DFT results

At the r2SCAN shifted to the HSE06 gap level, DyCoC6N6 [P6_3/mmc] shows a long-wavelength limit of the optical refractive index n∞ of 1.56, an ε_inf of 2.44, a refractive index at 589 nm of 1.58, an optical birefringence (λ → ∞) of 0.024, a birefringence Δn at 589 nm of 0.026 and an Abbe number Vd of 38.
According to r2SCAN, AuAgBa2 [Pmc2_1] has a calculated VBM–CBM gap of 0.0 eV.
At the r2SCAN level, Nb4W2Mo3 [P-3m1] shows a volume of 17 Å³ per atom.
At the r2SCAN+rVV10 level, BaMgGeS4 [Fdd2] shows a Pugh's ratio B/G of 2.08, a speed of sound (longitudinal) of 4.35 km/s, a shear wave velocity of 2.35 km/s, an average sound speed v_avg of 2.63 km/s, a Debye temperature TD of 264 K and a κL,min of 0.58 W m⁻¹ K⁻¹.
According to r2SCAN, Sr10Si6F [I-42m] has a volume of 30 Å³ per atom.
According to r2SCAN, Pt5RhNi6 [Immm] has an electric field gradient (EFG) Vzz at rhodium nuclei of 2.37 ×10²¹ V/m² and a Rh-site field-gradient asymmetry parameter of 0.29.
According to r2SCAN+rVV10, C2H12CuN8O8 [C2/c] has a volume of 9 Å³ per atom. Experiment gives it a volume of 9.35 Å³/atom (293 K, diffraction).
According to r2SCAN+rVV10, Bi2PdRhSr [P2_1/m] has a product of resistivity and electron mean free path along the least favourable axis of 31.7 ×10⁻¹⁶ Ω m².